Calculated properties

crystal, symmetry, case, functional, volume [Å³/atom], lab value
ZnAl2O4 spinel, Fd-3m, -, MS-PBEl, 9.7, volume = 9.44 Å³/atom (diffraction)
Y2Sc3In2N7, R3m, -1.5% biaxial strain in the (0001) plane, r²SCAN+D3(BJ), 12.2, -